In experiments on unstrained CuAlCr4S8 (F-43m), the ordered moment is 2.2 μB (for Cr, 2 K, powder neutron diffraction). With r²SCAN, we obtain for CuAlCr$_{4}$S$_{8}$ (F$\bar{4}$3m) (-0.75% (001) biaxial strain) a largest spin moment on one atom of 2.750 μB.

Calculations on Mo2SSeTe2 (Cm) with rVV10 yield a volume of 23 Å³ per atom.

In the lab, unstrained CsPbI3 (Pnma) shows a volume of 47.46 Å³/atom (295 K, diffraction). Calculations on CsPbI3 (P4/mbm) (-3% biaxial strain in the (001) plane) with vdW-DF2 yield a volume of 50 Å³ per atom.

Calculations on InAlGa2S6 (Cm) (+1.5% uniaxial strain along [010], other dimensions held) with GGA-PBEsol yield an energy relative to the unstrained cell of 1.813 meV/atom and a uniaxial stress, positive in tension of 2.088 GPa.

As measured, unstrained SiC (P63mc) has a volume of 10.34 Å³/atom (diffraction). With PET-OMat-S (machine-learned potential), we obtain for wurtzite SiC (uniaxial strain ε = -0.75% along [11$\bar{2}$0]) a volume of 10 Å³ per atom.

Calculations on Pb$_{3}$ZrTi$_{2}$O$_{9}$ (Pm) (uniaxial strain ε = -0.5% along [010]) with MACE-MPA-0+D3(BJ) (machine-learned potential) yield a volume of 14 Å³ per atom.

Calculations on BiVSe$_{4}$ (Cmcm) with GGA-PBEsol yield an energy of formation of -0.3 eV per atom.

With LDA, we obtain for CsPt$_{2}$Se$_{3}$ (R$\bar{3}$m) (at 6 GPa) a calculated smallest direct gap of 0.716 eV.